formula & space group & case & experiment & theory & remark & result \\
\hline
Au6In2Sn & C2/m & - & - & r2SCAN & - & unit cell dimension a 4.923 Å; lattice parameter b 16.84 Å; unit-cell parameter c 4.919 Å; volumetric mass density 14.16 g/cc; mean NN distance 2.812 Å; conventional unit-cell parameter β 118.4 degrees \\
Cl$_2$Hg$_2$P & C2/m & Cu incorporated on the Hg sublattice (Cu$_{\mathrm{Hg}}$) (next to 1 Cl and 1 P), 1/12 substitution & - & r2SCAN & - & unit cell dimension a 8.698 Å; lattice parameter b 8.031 Å; unit-cell parameter c 7.610 Å; average nearest-neighbor distance at the 2-coordinate dopant site 2.270 Å; relative variation of the volume per atom -1.318 % \\
In$_3$S$_4$ & I4$_1$/amd & Sn incorporated on the In sublattice (Sn$_{\mathrm{In}}$) (6-fold site), 1/12 substitution & - & PBEsol & - & unit cell dimension a 7.838 Å; unit-cell parameter c 10.90 Å; average nearest-neighbor distance at the 6-coordinate dopant site 2.823 Å; relative variation of the volume per atom 0.980 % \\
Mg$_2$PdSc$_2$ & I4/mmm & - & - & r2SCAN & - & unit cell dimension a 3.301 Å; unit-cell parameter c 19.41 Å; volumetric mass density 3.845 g/cc; mean NN distance 2.935 Å; minimum distance between any two atoms 2.837 Å \\
Ge$_2$Pt$_5$ & C2/c & - & - & r2SCAN & - & unit cell dimension a 10.88 Å; lattice parameter b 5.609 Å; unit-cell parameter c 7.489 Å; volumetric mass density 16.40 g/cc; mean NN distance 2.466 Å; conventional unit-cell parameter β 96.52 degrees \\
4H-Ag & P6$_3$/mmc & substitutional Na dopant (Na$_{\mathrm{Ag}}$) (site 1 of 2), 1/36 substitution & - & PBEsol & - & unit cell dimension a 2.880 Å; unit-cell parameter c 9.342 Å; average nearest-neighbor distance at the 12-coordinate dopant site 2.899 Å; relative variation of the volume per atom 0.537 % \\
AlFe$_3$V$_2$ & P4/mmm & - & - & PBEsol & - & unit cell dimension a 2.834 Å; unit-cell parameter c 8.476 Å; volumetric mass density 7.231 g/cc; mean NN distance 2.426 Å; minimum distance between any two atoms 2.400 Å \\
VOF2 & P21/c & - & - & r2SCAN & - & unit cell dimension a 5.263 Å; lattice parameter b 5.083 Å; unit-cell parameter c 7.378 Å \\
K$_3$SeTaTe$_3$ & R3m & Nb incorporated on the Ta sublattice (Nb$_{\mathrm{Ta}}$), 1/4 substitution & - & r2SCAN & - & unit cell dimension a 12.21 Å; unit-cell parameter c 7.078 Å; average nearest-neighbor distance at the 4-coordinate dopant site 2.578 Å; relative variation of the volume per atom -0.002 % \\
Au$_2$Sn$_3$ & P6$_3$/mmc & - & - & r2SCAN & - & unit cell dimension a 4.606 Å; unit-cell parameter c 13.24 Å \\
Ta4W5Mo & P4/mmm & Hf substituting for Ta (site 1 of 2), 1 in 16 & - & r2SCAN & - & unit cell dimension a 3.214 Å; unit-cell parameter c 16.10 Å; average nearest-neighbor distance at the 8-coordinate dopant site 2.821 Å; relative variation of the volume per atom 0.386 % \\
Ga2Al4P3As3 & P3m1 & Si substituting for Ga (site 1 of 2), 1 in 8 & - & r2SCAN & - & unit cell dimension a 3.931 Å; unit-cell parameter c 19.36 Å; average nearest-neighbor distance at the 4-coordinate dopant site 2.341 Å; relative variation of the volume per atom -0.191 % \\
La$_3$O$_9$ScY$_2$ & Cm & Lu incorporated on the Y sublattice (Lu$_{\mathrm{Y}}$) (site 2 of 2), 1/4 substitution & - & PBEsol & - & unit cell dimension a 19.27 Å; lattice parameter b 3.794 Å; unit-cell parameter c 5.917 Å; average nearest-neighbor distance at the 7-coordinate dopant site 2.323 Å; relative variation of the volume per atom -0.415 % \\
AgAuRhY & Pmmm & Pt incorporated on the Au sublattice (Pt$_{\mathrm{Au}}$), 1/8 substitution & - & r2SCAN & - & unit cell dimension a 3.988 Å; lattice parameter b 4.092 Å; unit-cell parameter c 4.420 Å; average nearest-neighbor distance at the 12-coordinate dopant site 2.927 Å; relative variation of the volume per atom -0.656 % \\
Co$_2$ZnZr & P4/mmm & - & - & r2SCAN & - & unit cell dimension a 4.030 Å; unit-cell parameter c 3.286 Å \\
Cr$_2$O$_6$Y & P-31m & - & - & r2SCAN & - & unit cell dimension a 4.932 Å; unit-cell parameter c 4.802 Å \\
Mg4PdBi & C2/c & - & - & r2SCAN & - & unit cell dimension a 8.079 Å; lattice parameter b 12.68 Å; unit-cell parameter c 5.614 Å \\
AlAsGa$_3$P$_3$ & Pm & Hg incorporated on the Al sublattice (Hg$_{\mathrm{Al}}$), 1/4 substitution & - & r2SCAN & - & unit cell dimension a 6.445 Å; lattice parameter b 3.877 Å; unit-cell parameter c 6.775 Å; average nearest-neighbor distance at the 4-coordinate dopant site 2.529 Å; relative variation of the volume per atom 1.151 % \\
Heusler AlNbRu$_2$ & - & - & a = 6.15 Å (295 K, powder X-ray diffraction) & r2SCAN & - & unit cell dimension a 6.156 Å \\
B$_2$S$_4$Sr & P2/m & As incorporated on the S sublattice (As$_{\mathrm{S}}$) (site 1 of 2), 1/16 substitution & - & HSE06 & - & unit cell dimension a 5.213 Å; lattice parameter b 10.28 Å; unit-cell parameter c 10.39 Å; average nearest-neighbor distance at the 2-coordinate dopant site 2.075 Å; relative variation of the volume per atom 1.209 % \\
Br$_2$Pb$_3$Se$_2$ & P-1 & - & Br2Pb3Se2 (cubic): density = 7.707 g/cm³ (X-ray density) & r2SCAN & - & unit cell dimension a 4.363 Å; lattice parameter b 7.539 Å; unit-cell parameter c 7.956 Å; volumetric mass density 6.353 g/cc; mean NN distance 2.964 Å; average bond length from Se to its 5 closest atoms 3.015 Å \\
BaS3 & Aea2 & - & - & HSE06 & doubtful: two programs disagree under PBEsol & unit cell dimension a 7.080 Å \\
CaCl$_6$CsMn & C2 & I incorporated on the Cl sublattice (I$_{\mathrm{Cl}}$) (site 1 of 3), 1/18 substitution & - & r2SCAN & - & unit cell dimension a 6.968 Å; lattice parameter b 11.39 Å; unit-cell parameter c 7.736 Å; d$_{avg}$ (doped site to nearest atom) 2.700 Å; relative variation of the volume per atom 1.892 % \\
Sc2S3 & Fddd & Se substituting for S (site 2 of 2), 1 in 24 & - & r2SCAN & - & unit cell dimension a 7.438 Å; lattice parameter b 10.42 Å; unit-cell parameter c 22.16 Å; average nearest-neighbor distance at the 4-coordinate dopant site 2.674 Å; relative variation of the volume per atom 0.537 % \\
Ac$_3$IO$_4$ & P4/mmm & Se incorporated on the I sublattice (Se$_{\mathrm{I}}$), 1/4 substitution & - & r2SCAN & - & unit cell dimension a 4.250 Å; unit-cell parameter c 10.08 Å; average nearest-neighbor distance at the 20-coordinate dopant site 4.023 Å; relative variation of the volume per atom -2.025 % \\
NbPdSi & Pnma & - & a = 6.43, b = 3.767, c = 7.444 Å (Guinier powder X-ray diffraction, on the paper's own axes) & r2SCAN & - & unit cell dimension a 6.465 Å; lattice parameter b 3.749 Å; unit-cell parameter c 7.458 Å \\
ilmenite NiO$_3$Ti & R-3 & - & a = 5.028, c = 13.767 Å (single crystal, 100 K, single-crystal X-ray diffraction), density = 5 g/cm³ (hexagonal, 298 K) & HSE06 & not the ground state & unit cell dimension a 5.023 Å; unit-cell parameter c 13.79 Å; volumetric mass density 5.113 g/cc; mean NN distance 1.896 Å; minimum distance between any two atoms 1.857 Å \\
GaIr$_3$Y$_2$ & R-3m & Al incorporated on the Ga sublattice (Al$_{\mathrm{Ga}}$), 1/4 substitution & - & r2SCAN & - & unit cell dimension a 5.551 Å; unit-cell parameter c 12.04 Å; average nearest-neighbor distance at the 6-coordinate dopant site 2.552 Å; relative variation of the volume per atom -0.020 % \\
Mg5Sc3 & Cmmm & Zr substituting for Sc (14-fold site), 1 in 12 & - & r2SCAN & - & unit cell dimension a 7.318 Å; lattice parameter b 10.03 Å; unit-cell parameter c 4.989 Å; average nearest-neighbor distance at the 14-coordinate dopant site 3.291 Å; relative variation of the volume per atom -0.539 % \\
InSnZn & F-43m & Al incorporated on the Zn sublattice (Al$_{\mathrm{Zn}}$), 1/8 substitution & - & r2SCAN & - & unit cell dimension a 6.634 Å; average nearest-neighbor distance at the 8-coordinate dopant site 2.896 Å; relative variation of the volume per atom 0.877 % \\
AsB$_4$P$_2$Sb & Cm & - & - & HSE06 & - & unit cell dimension a 11.14 Å; lattice parameter b 3.358 Å; unit-cell parameter c 5.847 Å; volumetric mass density 4.653 g/cc; mean NN distance 2.000 Å; conventional unit-cell parameter β 99.90 degrees \\
Hg$_7$Se$_2$Te$_5$ & Cm & Bi incorporated on the Te sublattice (Bi$_{\mathrm{Te}}$) (site 2 of 5), with 10% bismuth & - & r2SCAN & - & unit cell dimension a 15.17 Å; lattice parameter b 4.534 Å; unit-cell parameter c 13.85 Å; average nearest-neighbor distance at the 4-coordinate dopant site 2.830 Å; relative variation of the volume per atom 0.287 % \\